GaInAsSb (C2/m, monoclinic) (external pressure of 6 GPa) was studied in GGA-PBE, where its volume per atom equals 22.2 A^3/atom. Within vdW-DF-cx, wurtzite cadmium telluride (P6<sub>3</sub>mc, hexagonal) is found to have a volume per atom of 34.3 A^3/atom. Experimentally, CdTe (F-43m) has a volume of 34.01 Å³/atom (diffraction). Within optB86b-vdW, PtNiSi<sub>2</sub> (Pmc2<sub>1</sub>, orthorhombic) (external pressure of 10 GPa) is found to have a volume per atom of 13.0 A^3/atom. Within LAK, B2 MgAu (Pm-3m, cubic) is found to have a volume per atom of 18.2 A^3/atom. Experimentally, it has a volume of 17.48 Å³/atom (diffraction). Within PET-OMat-S (machine-learned potential), Au<sub>2</sub>Ga<sub>2</sub>SeTe<sub>3</sub> (Fmm2, orthorhombic) is found to have a volume per atom of 44.5 A^3/atom. Within RPBE, L12 lanthanum tristannide is found to have a volume per atom of 28.6 A^3/atom. Measurements on it find a volume of 27.34 Å³/atom (diffraction). Zr2SiGeO8 (Pmmm) (-0.5% biaxial strain in the (010) plane) was studied in PET-MAD-S 1.6+D3(BJ) (machine-learned potential), where its volume per atom equals 10.7 A^3/atom. HfZr3S8 (Cmmm) was studied in GGA-PBEsol, where its volume per atom equals 19.5 A^3/atom. CaB<sub>2</sub>PtO<sub>6</sub> (R-3, rhombohedral) (+1.5% (10-10) biaxial strain) was studied in GGA-PBE, where its volume per atom equals 11.2 A^3/atom. Within PET-MAD-S 1.6 (machine-learned potential), Na<sub>4</sub>BaN<sub>2</sub> (I4<sub>1</sub>/amd, tetragonal) is found to have a volume per atom of 21.6 A^3/atom. Within GGA-PBE, ordered ZnS<sub>0.875</sub>Se<sub>0.125</sub> (P3m1, trigonal) (-0.75% (0001) biaxial strain) is found to have a volume per atom of 20.3 A^3/atom. Within SevenNet-0 (machine-learned potential), Ba<sub>3</sub>ZrTi<sub>2</sub>O<sub>9</sub> (P4/mmm, tetragonal) is found to have a volume per atom of 13.9 A^3/atom. Within GGA-PBEsol, strontium stannate (Imma, orthorhombic) is found to have a volume per atom of 13.3 A^3/atom. In the lab, SrSnO3 (Pnma) shows a volume of 13.07 Å³/atom (diffraction). ZrNbC<sub>2</sub> (Pmmn, orthorhombic) was studied in r²SCAN, where its volume per atom equals 12.1 A^3/atom. ordered GeS<sub>0.8</sub>Se<sub>0.2</sub> (I4/mmm, tetragonal) was studied in rSCAN, where its volume per atom equals 20.3 A^3/atom. L12 MnZn<sub>3</sub> (Pm-3m, cubic) was studied in SevenNet-l3i5 (machine-learned potential) (remark: not the ground state), where its volume per atom equals 14.0 A^3/atom. In experiments on it, the volume is 14.38 Å³/atom (diffraction). Within GGA-PBEsol, Co<sub>2</sub>NiAl (Fm-3m, cubic) (external pressure of 6 GPa) is found to have a volume per atom of 10.6 A^3/atom. Na<sub>2</sub>LiAsO<sub>4</sub> (P-6m2, hexagonal) was studied in revPBE, where its volume per atom equals 12.9 A^3/atom. Within GGA-PBE, WC-type molybdenum mononitride (-3% (10-10) biaxial strain) is found to have a volume per atom of 9.8 A^3/atom. As measured, unstrained MoN (P63mc) has a volume of 10.01 Å³/atom (diffraction). Within GGA-PBEsol, calcite-type scandium borate is found to have a volume per atom of 9.9 A^3/atom. Experimentally, it has a volume of 9.93 Å³/atom (diffraction). Within PET-OMat-S (machine-learned potential), Ti3TaAl8 (Imm2) (-1% biaxial strain in the (010) plane) is found to have a volume per atom of 15.8 A^3/atom. ordered ZnTe<sub>0.75</sub>S<sub>0.25</sub> (P-43m, cubic) (-0.8% (001) biaxial strain) was studied in Stillinger-Weber (force field), where its volume per atom equals 25.9 A^3/atom. SnGe2Si5 (R3m) was studied in GFN1-xTB (tight binding), where its volume per atom equals 23.6 A^3/atom. PtNi<sub>2</sub>TeO<sub>6</sub> (R3, rhombohedral) was studied in GGA-PBE, where its volume per atom equals 11.6 A^3/atom. Mg4Ag3Au (Im-3m) (-2.25% biaxial strain in the (001) plane) was studied in rSCAN, where its volume per atom equals 17.6 A^3/atom. Within GGA-PBEsol, NiPtAg<sub>2</sub>Co<sub>4</sub> (P4/mmm, tetragonal) is found to have a volume per atom of 12.7 A^3/atom. TaRuSe4 (P21/c) was studied in MACE-MPA-0 (machine-learned potential), where its volume per atom equals 19.8 A^3/atom. indium sulfide (R-3m, rhombohedral) (+1.5% (0001) biaxial strain) was studied in PBE+D3(BJ), where its volume per atom equals 22.5 A^3/atom. When unstrained In2S3 (R-3c) is measured, the volume is 21.83 Å³/atom (diffraction). Within r²SCAN, ordered Ta<sub>1.5</sub>Nb<sub>1.5</sub>Si<sub>2</sub> (Amm2, orthorhombic) is found to have a volume per atom of 15.8 A^3/atom. Within PET-OMAD-S+D3(BJ) (machine-learned potential), Ti2Sn3S5Se5 (P3m1) (-1.5% biaxial strain in the (0001) plane) is found to have a volume per atom of 20.5 A^3/atom. Within GGA-PBEsol, Ag<sub>5</sub>Ge<sub>2</sub> (R-3m, rhombohedral) (+0.5% (10-10) biaxial strain) is found to have a volume per atom of 17.9 A^3/atom. ordered Ga<sub>0.5</sub>Al<sub>0.5</sub>N (P3m1, trigonal) (+1% strain applied along the [11-20] axis) was studied in PET-MAD-S 1.6 (machine-learned potential), where its volume per atom equals 11.0 A^3/atom.